First-principles data

Compound & Symmetry & Case & Functional & Remark & Result & measured \\
\hline
HfO2 & Pca21 & (100) surface, 7.9 Å film & DFT (LDA) & doubtful: it includes the strain energy of another functional's geometry & specific surface energy 1.92 J/m^2 & - \\
MnPBr(100) & Pca2₁ & 5.8 Å thick & DFT (LDA) & not the ground state & largest on-site spin moment 3.155 Bohr magnetons & - \\
TbLaTe₆ & Amm2 & sheet, 2 layers thick & DFT (r2SCAN) & not the ground state; doubtful & electron work function 4.99 eV & - \\
AgCuAs₂S₂(100) & Pmn2₁ & 5.8 Å thick & DFT (r2SCAN) & - & E_vac − E_CBM 3.88 eV & - \\
ordered Ta₀.₅Nb₀.₅P & Pc & - & DFT (PBE) & - & enthalpy of formation -1.00 eV/atom & - \\
Zr2GeSiO8 & I-4 & neutral O vacancy (next to 1 Ge), 24-atom cell, from the pure elements & SevenNet-0 (machine-learned potential) & - & formation energy E_f 3.74 eV & - \\
ordered ZrS₀.₅Se₁.₅ & Cm & sheet, 2 layers thick & DFT (LDA) & - & E_vac − E_CBM 5.48 eV & - \\
KYS2 & R-3m & (11-20) surface, 6.1 Å film & AM05 & - & E_vac − E_CBM 2.21 eV & - \\
ordered AlP₀.₂Sb₀.₂As₀.₆ & P1 & neutral missing Al atom (next to 2 As and 2 P), 30-atom supercell & DFT (PBEsol) & doubtful & total magnetization of the cell 0.434 Bohr magnetons; largest on-site spin moment 0.046 Bohr magnetons & - \\
CaFe2PAs & I4mm & - & DFT (PBEsol) & - & near-Fermi-level density of states (DOS, window half-width ≈ 0.2 eV) 0.450 states/eV per atom & - \\
HfSnS₃Se & P3m1 & As-on-Se substitution, site fraction 1/4 & DFT (LDA) & doubtful: it includes the strain energy of another functional's geometry & substitution energy 2.12 eV & - \\
ordered InSe₀.₅S₀.₅ & - & sheet, -1.2% in-plane biaxial strain & DFT (PBEsol) & doubtful & E_vac − E_CBM 4.38 eV & - \\
rutile VO₂(100) & P4₂/mnm & 4.6 Å thick & DFT (PBE) & - & electron work function 5.53 eV & VO2 (P21/c): work function = 4.81 eV \\
La₂YScO₆(010) & Cm & 3.7 Å thick & optB88-vdW & - & computed minimum direct band gap 3.661 eV & - \\
NbWMo(112̄0) & P3m1 & 11.2 Å thick & SevenNet-l3i5 (machine-learned potential) & - & specific surface energy 2.54 J/m^2 & - \\
ZrTiCS(112̄0) & R3m & 6.7 Å thick & DFT (PBE) & - & electron work function 3.45 eV & - \\
LaRu₂P₂(101) & I4/mmm & 11.3 Å thick & DFT (LDA) & - & electron work function 4.89 eV & - \\
GaVC₂ & R3m & neutral missing C atom (next to 1 Ga and 3 V), relative to the pure elements, supercell of 28 atoms & DFT (r2SCAN) & doubtful: it includes the strain energy of another functional's geometry & formation energy E_f 1.89 eV & - \\
Ti₂AuCu(110) & P4mm & 6.8 Å thick & DFT (PBEsol) & - & mean nearest-neighbor separation 2.596 angstrom; separation of the film's two opposite outermost atomic planes 4.574 angstrom; min. internuclear distance 2.489 angstrom & - \\
LiMnF3 & R-3 & Pb substituting for Li, 1 in 8 & DFT (r2SCAN) & - & cell length a 5.390 angstrom; unit-cell edge length c 13.86 angstrom; average of the 6 shortest interatomic distances from the doping site 2.554 angstrom; change in average atomic volume 6.264 % & - \\
ordered GeS₀.₅Se₀.₅(010) & Cm & 7.7 Å thick & DFT (PBEsol) & - & E_vac − E_CBM 4.13 eV & - \\
LaC₂ & Fmmm & - & SevenNet-0 (machine-learned potential) & - & atomic volume 17.1 A^3/atom & LaC2 (I4/mmm): volume = 16.95 Å³/atom (diffraction) \\
Cu₃AgI₄ & P4̄3m & - & DFT (PBEsol) & - & bulk modulus 45 GPa & - \\
ordered Si₀.₅Ge₀.₂₅Sn₀.₂₅ & Pmm2 & In-on-Si substitution (next to 2 Ge and 2 Si), site fraction 1/16 & DFT (LDA) & - & computed ε(lowest unoccupied) − ε(highest occupied) 0.000 eV & - \\
ThSc & P4/mmm & - & DFT (LDA) & doubtful: the cell and its end members may not have kept one structure & mixing energy relative to Th and Sc in the Fm3̄m structure 6.837 meV per atom & - \\
Sc4InGaN6 & C2/m & - & DFT (PBE) & - & computed maximum gap around the Fermi energy 0.989 eV; computed ε(lowest unoccupied) − ε(highest occupied) 0.989 eV & - \\
ordered Hf₀.₅Zr₀.₅S₂ & P2/m & sheet, 2 layers thick & PBE+D3(BJ) & - & mean nearest-neighbor separation 2.541 angstrom; vertical distance between the top and bottom atoms 8.688 angstrom; average layer-to-layer distance 5.767 angstrom & - \\
BaAl₂ & Fd3̄m & neutral interstitial C atom, 24-atom cell, Al-rich growth conditions & r2SCAN+D3(BJ) & doubtful: it includes the strain energy of another functional's geometry & formation energy E_f 0.75 eV & - \\
ordered Ge₀.₅Si₀.₅O₂(010) & P2₁/c & 6.5 Å thick & DFT (PBE) & - & E_vac − E_CBM 5.62 eV & - \\
HfPtBi & I4mm & (110) surface, 4.8 Å film & DFT (PBE) & - & specific surface energy 0.97 J/m^2 & - \\
ordered Mg₀.₂₅Zn₀.₇₅O(112̄0) & P3m1 & 8.1 Å thick & DFT (PBEsol) & - & specific surface energy 1.15 J/m^2 & - \\
ordered MgAl₀.₅In₀.₅ & P2/m & Si-on-Al substitution, site fraction 1/8 & DFT (PBEsol) & - & substitution energy 0.26 eV & - \\